Pb2VO2F5 (P-1): calculated and measured properties

Volume
- calculated, r2SCAN: 14.43 Å³/atom
- calculated, PBE+U: 15.26 Å³/atom
- calculated, PBE: 15.28 Å³/atom
- lab: 14.36 Å³/atom (100 K, diffraction)